According to PET-MAD-S 1.6 (machine-learned potential), HfZrTiN3 (space group P3m1) (remark: without LO-TO splitting) has a highest-frequency Γ mode without LO–TO splitting of 540 cm^-1.
At the PBEsol level, wurtzite GaN (space group P63mc) (+2% uniaxial strain along [1-100]) (remark: without LO-TO splitting) shows a highest-frequency Γ mode without LO–TO splitting of 671 cm^-1. As measured, unstrained GaN (P63mc) has a highest zone-centre phonon of 692 cm⁻¹ (300 K, inelastic x-ray scattering).